Simulation summary

Sn2Si3Ge5 (R3m), -4.5% uniaxial strain along [1-100] by r2SCAN → theoretical band gap 0.00 eV
cuprous fluoride (F-43m, cubic) by LAK → theoretical band gap 0.00 eV
PbFe2BaO6 (P4/mmm, tetragonal), -2.4% biaxial strain in the (001) plane by HSE03 → theoretical band gap 0.00 eV
2H-tin(IV) sulfide, -0.5% uniaxial strain along [1-100] by HSE06 → theoretical band gap 1.88 eV [experiment: unstrained SnS2 (P-3m1): band gap = 2.34 eV (indirect absorption edge at 5-300 K)]
LuYO3 (P3m1, trigonal) by HSE06 → theoretical band gap 5.96 eV
MoWO6 (P4/mmm, tetragonal) by revTPSS → theoretical band gap 0.00 eV
rock-salt lithium fluoride, +0.8% uniaxial strain along [001] by r2SCAN+D4 → theoretical band gap 10.64 eV [experiment: unstrained LiF (Fm-3m): band gap = 13.7 eV (single crystal, optical absorption)]
titanium mononitride (Fm-3m, cubic), on the lattice of TiC by RPBE → theoretical band gap 0.00 eV [experiment: unstrained TiN (rock-salt (B1), Fm-3m): band gap = 0 eV (a metal, no gap)]
Sn2Ni2CuAg3 (P-4m2, tetragonal) by PBEsol → theoretical band gap 0.00 eV
α-cesium lead triiodide (Pm-3m, cubic), at 2 GPa by GW (G0W0@PBE) → theoretical band gap 1.87 eV
Al2GaScN4 (Cm, monoclinic) by PBEsol → theoretical band gap 2.85 eV
Au2CsCl3 (Cmcm, orthorhombic) by HSE06@PBE → theoretical band gap 2.89 eV
calcium zirconium oxide (P4mm, tetragonal), on the lattice of PbZrO3 by GW (G0W0@PBE) → theoretical band gap 4.86 eV
AlScN2 (P3m1, trigonal) by PBE → theoretical band gap 3.10 eV
Zn2CdS3 (Imm2, orthorhombic) by PBEsol → theoretical band gap 1.46 eV
Ti3N2O3 (Cm, monoclinic), +1% biaxial strain in the (010) plane by HSEsol → theoretical band gap 2.69 eV
Au4CoIn2Sn (Pmm2) by PBEsol → theoretical band gap 0.00 eV
SnSi3O8 (Cmmm, orthorhombic), Cmm2 order by PBEsol → theoretical band gap 3.33 eV
Ni3PtTi4Si4 (Pm, monoclinic) by r2SCAN+rVV10 → theoretical band gap 0.00 eV
Al4Se3S (P3m1, trigonal), +0.8% biaxial strain in the (0001) plane by LDA (VWN) → theoretical band gap 1.08 eV
MoCl (R-3m, rhombohedral) by r2SCAN+rVV10 → theoretical band gap 0.00 eV
Ca3AsSb (Pm-3m, cubic), +2.4% uniaxial strain along [110] by PBE0 → theoretical band gap 1.53 eV
GaAl2NSb2 (P3m1, trigonal) by PBEsol → theoretical band gap 0.00 eV
Al2GaInO6 (R3, rhombohedral), at 7.5 GPa by HSE06@PBE → theoretical band gap 5.25 eV
InBaAs (P3m1, trigonal), on the lattice of SrInAs by HSE06@PBE → theoretical band gap 0.37 eV
titania (Fd-3m, cubic), -2.25% biaxial strain in the (110) plane by PBE0 → theoretical band gap 5.70 eV [experiment: TiO2 (TiO2(B)): band gap = 3.0 eV (n-type)]
Sc2InAl2N5 (C2/m) by rev-vdW-DF2 → theoretical band gap 1.19 eV
h-boron nitride (P6_3/mmc, hexagonal), -1.5% biaxial strain in the (0001) plane by rev-vdW-DF2 → theoretical band gap 3.65 eV [experiment: unstrained BN (hexagonal, P63/mmc): band gap = 6.4 eV (approximate)]
RuTiSr2O6 (P4/mmm, tetragonal), +1.5% biaxial strain in the (001) plane by LDA → theoretical band gap 0.00 eV
Bi5SbSeTe8, two-dimensional (2D) nanosheet, +2% biaxial strain in its plane by HSE06@PBE → theoretical band gap 0.97 eV
ZnCd4S3Se2 (R3m, rhombohedral), +0.8% biaxial strain in the (0001) plane by PBEsol → theoretical band gap 0.55 eV
Pt2Co3Si10 (I4/mmm, tetragonal), -0.5% biaxial strain in the (100) plane by PBEsol → theoretical band gap 0.00 eV